Computed values

tetragonal manganese telluride (P42/mnm, No. 136) | DFT-r2SCAN (remark: not the ground state) | volume per atom 34 Å3/atom [measured: MnTe (P63/mmc): volume = 25.20 Å³/atom (diffraction)]
TiNbPtAl5 (Pmm2) | r2SCAN+rVV10 | mean density of states in a window of roughly ±0.2 eV centred on EF 0.455 states/eV per atom
tetragonal Mo8Pd (I4/mmm, No. 139) | optB88-vdW | mean density of states in a window of roughly ±0.2 eV centred on EF 0.964 states/eV per atom
tetragonal Nb2RuNiSn2 (I-42d, No. 122) | PET-OMat-S (machine-learned potential) | E_f -0.3 eV/atom
BeZn4Se2Te3 (Cm), at 1 GPa | DFT-HSE06 | calculated lowest direct bandgap 2.174 eV
tetragonal AlBN2 (P-4m2, No. 115), 10 GPa | DFT-HSE06 | calculated E_gap 4.4 eV
tetragonal Y2LuCrO (P4/mmm, No. 123), 15 GPa | DFT-HSE06 | volume per atom 19 Å3/atom
tetragonal HfZr2TiO8 (I-42m, No. 121), -1% isotropic strain within the (001) plane | GW (G₀W₀@r2SCAN) | calculated E_gap 5.6 eV
rhombohedral Ga3ScO6 (R-3, No. 148) | DFT (LDA) | volume per atom 10 Å3/atom
tetragonal Cs2SrCaI2Br4 (I4/mmm, No. 139) | MACE-MPA-0 (machine-learned potential) | softest optical mode frequency at q = 0 (negative if unstable) -32.23 1/cm
triclinic GaPOS3 (P1, No. 1) | DFT (LDA) | volume per atom 20 Å3/atom
rhombohedral Mo3Co3Al2 (R32, No. 155), 12 GPa | DFT-PBEsol (remark: without LO-TO splitting) | ω_max(Γ) 371 1/cm
rhombohedral InAl3Sb2As2 (R3m, No. 160) | r2SCAN+D3(BJ) | E_f -0.3 eV/atom
monoclinic Cu2HgSiSeTe3 (Cm, No. 8), uniaxially strained by -3.6% along [100], zero transverse strain | DFT-r2SCAN | softest optical mode frequency at q = 0 (negative if unstable) 33.31 1/cm
In2Ga3AsP4 (R3m) | MGGAC | harmonic mean of the directional hole effective masses 0.316 m₀
ScAs3Se6 (R3m), on the lattice of ScSb3Se6 | rVV10 | softest optical mode frequency at q = 0 (negative if unstable) -82.83 1/cm
InAl4SbAs4 (R3m), -1% biaxial strain in the (11-20) plane | DFT-HSE06 | a-axis lattice constant 4.120 Å | c lattice constant 50.37 Å | density 4.298 g/cm³ | mean NN distance 2.480 Å | d_min(Sb–first shell) 2.583 Å | maximum distance from Sb to its first-shell neighbors 2.640 Å
tetragonal TaRh2Ga (I4/mmm, No. 139) | WC | mean density of states in a window of roughly ±0.2 eV centred on EF 0.407 states/eV per atom | avg. Fermi velocity vF 3.334 10⁵ m/s
monoclinic InAlSe2 (C2/c, No. 15) | PET-OMAD-S (machine-learned potential) | bulk modulus K 23 GPa
ScAuCu (Cmcm) | DFT-r2SCAN | λe-ph 0.262 | mean free path of electrons at 300 K 10.12 nm
TiMoNi2Zn2 (P-3m1) | DFT-HSE06 | softest optical mode frequency at q = 0 (negative if unstable) 99.78 1/cm
rhombohedral Rb2AuI (R-3m, No. 166) | DFT-r2SCAN | volume per atom 46 Å3/atom
monoclinic AgZnBi (C2/m, No. 12) | r2SCAN+SOC | mean density of states in a window of roughly ±0.2 eV centred on EF 0.279 states/eV per atom
orthorhombic Ti2GeSi (Pmma, No. 51) | r2SCAN+rVV10 | E_f -0.5 eV/atom
hexagonal HfAgGa (P-6m2, No. 187) | DFT-PBEsol | bulk modulus K 131 GPa
cubic BeZn3Se4 (P-43m, No. 215) | DFT-r2SCAN | E_f -0.9 eV/atom
monoclinic SrSnSe2 (Cm, No. 8) | DFT (LDA) | E_f -1.3 eV/atom
monoclinic copper dialuminide (P2/m, No. 10) | PET-MAD-S 1.6 (machine-learned potential) | volume per atom 14 Å3/atom [measured: CuAl2 (I4/mcm): volume = 14.96 Å³/atom (diffraction)]
monoclinic CaGe4O9 (C2, No. 5), +1% biaxial strain parallel to (010), zero out-of-plane strain | DFT-PBEsol | softest optical mode frequency at q = 0 (negative if unstable) 92.59 1/cm | mean high-frequency relative permittivity 3.604 | n∞ (orientational average) 1.899
tetragonal TiMg (P4/nmm, No. 129) | DFT-PBEsol | phonon-limited basal-plane resistivity at 300 K 23.10 micro-ohm cm | phonon-induced electrical resistivity in the c direction at 300 K 43.13 micro-ohm cm | λe-ph 0.352 | mean free path of electrons at 300 K 9.959 nm
hexagonal ReIn (P6/mmm, No. 191) | HISS (remark: without LO-TO splitting) | ω_max(Γ) 261 1/cm
trigonal HfMoS3Te (P3m1, No. 156), 1 GPa | r2SCAN+D3(BJ) | mean density of states in a window of roughly ±0.2 eV centred on EF 0.546 states/eV per atom